Simulation summary

MgBe2Cl6 [C2] / r2SCAN+rVV10 / mean atomic volume: 22.6 Å3/atom
La2SbBr2 [P-3m1] / r2SCAN+rVV10 / mean atomic volume: 34.7 Å3/atom
Li$_{2}$MgS$_{4}$Si [#7] / r2SCAN / mean atomic volume: 20.3 Å3/atom
Cl$_{2}$PbTe$_{2}$Tl [#99] / optB86b-vdW / mean atomic volume: 30.1 Å3/atom
AgKTe [#129] / r2SCAN+rVV10 / mean atomic volume: 29.7 Å3/atom
C$_{2}$NTi$_{3}$ [#194] / r2SCAN / mean atomic volume: 10.1 Å3/atom
PbBr$_{2}$ (lead(II) bromide) [#225] / optB86b-vdW / mean atomic volume: 32.9 Å3/atom [measured: PbBr2 (Pnma): volume = 30.34 Å³/atom (diffraction)]
H$_{3}$Ti$_{4}$ [#220] / r2SCAN / mean atomic volume: 11.1 Å3/atom